Formula	Space group	Case	Method	Remark	Result	experiment
La$_{4}$Ga$_{3}$	R$\bar{3}$	-	DFT-r2SCAN	-	volume 28 Å³/atom	-
MnB2	P6/mmm	+1.2% uniaxial strain along [0001]	DFT-r2SCAN	-	volume 8 Å³/atom	unstrained MnB2 (P6/mmm): volume = 7.93 Å³/atom (diffraction)
FePtF$_{6}$	P$\bar{3}$1c	(0001)-layered antiferromagnetic order	DFT-PBEsol	-	density of states within about 0.4 eV of the Fermi level 0.644 states/eV per atom; largest spin moment on one atom 3.617 μB; energy relative to the ferromagnetic start 156.2 meV per Fe atom	-
ordered Cs$_{0.5}$K$_{0.5}$ZnAs	P$\bar{3}$m1	-	BLYP	-	volume 31 Å³/atom	-
TaWNiAl	F$\bar{4}$3m	-	DFT (LDA)	-	energy of formation 0.0 eV/atom	-
Sc$_{4}$RhCo$_{2}$Hg	R$\bar{3}$m	+1.2% biaxial strain parallel to (0001)	DFT-r2SCAN	doubtful	energy relative to the unstrained cell 2.835 meV/atom; mean in-plane stress, positive in tension 2.159 GPa	-
RbCN$_{5}$O$_{2}$	Cc	-	GW (G₀W₀@PBE)	-	calculated smallest direct gap 6.373 eV	-
ordered Mg$_{0.25}$Cd$_{0.5}$Zn$_{0.25}$S	P$\bar{4}$2m	-	PET-MAD-S 1.6 (machine-learned potential)	-	volume 23 Å³/atom	-
SrCoCuGe2	No. 119	fixed SrPdCuGe2 cell	PBEsol+DMFT	-	largest lasting moment of a d shell in the paramagnet 0.737 μB; largest instantaneous moment of a d shell 1.540 μB; mass enhancement of the quasiparticles 1.893	-
Zr$_{5}$BSn$_{3}$	P6$_{3}$/mcm	+1% [1$\bar{1}$00] uniaxial strain	DFT-r2SCAN	-	mean transverse strain -0.224 %	-
Mo3Co2NiSi3	P3m1	-	DFT-PBEsol	-	density of states within about 0.2 eV of the Fermi level 0.607 states/eV per atom; shear modulus (Hill average) 32.41 GPa; Young's modulus (Hill average) 92.38 GPa; elastic constant C11 249.1 GPa; elastic constant C12 197.5 GPa; elastic constant C13 163.9 GPa	-
CoIrNi$_{4}$Zn$_{2}$C$_{2}$	I4/mmm	-	WC	-	density of states within about 0.2 eV of the Fermi level 0.630 states/eV per atom	-
ordered Sn$_{0.25}$Ge$_{0.375}$Si$_{0.375}$	Amm2	-	DFT-HSE06	-	calculated smallest direct gap 0.442 eV	-
AlTa$_{2}$Nb$_{4}$	C2/m	-	DFT-PBEsol	-	energy of formation 0.0 eV/atom	-
La$_{2}$NSF	C2/m	-	DFT-PBEsol	-	calculated smallest direct gap 2.280 eV	-
Pb$_{3}$Cd$_{2}$Se$_{5}$	R$\bar{3}$m	-	MACE-MPA-0 (machine-learned potential)	without LO-TO splitting	top optical phonon 156 cm-1	-
MnFe$_{3}$Te$_{4}$	P$\bar{4}$2m	-	DFT (LDA)	-	net moment 0.0 μB/atom	-
InAuAs$_{2}$	C2/m	-1.6% biaxial strain parallel to (001)	DFT-PBEsol	-	volume 21 Å³/atom	-
Sn$_{2}$GePb	I$\bar{4}$2d	-	DFT-r2SCAN	-	density 6.448 g/cm³; mean distance to the nearest neighbour 2.733 Å; lattice constant a 6.456 Å; lattice constant c 12.78 Å; mean distance from the Pb site to its 4 nearest neighbours 2.908 Å	-
Ta$_{2}$NbW$_{8}$	C2/m	P = 3 GPa	DFT-r2SCAN	-	longest distance from W to its first shell of neighbours 2.786 Å; change in volume -1.026 %	-
BiCrCl$_{6}$	C2	magnetic ordering: UUD	rVV10	-	net moment 0.1 μB/atom	-
Nb$_{7}$Mo	P4/mmm	+1.5% biaxial strain parallel to (110)	optB86b-vdW	-	density of states within about 0.2 eV of the Fermi level 1.318 states/eV per atom	-
hcp lanthanum	P6$_{3}$/mmc	-	HSE12s	-	bulk modulus 26 GPa	La (α, dhcp, P63/mmc): bulk modulus = 27.9 GPa
Ag$_{9}$Zn$_{2}$	C2/m	-	DFT-PBEsol	-	density of states within about 0.4 eV of the Fermi level 0.268 states/eV per atom	-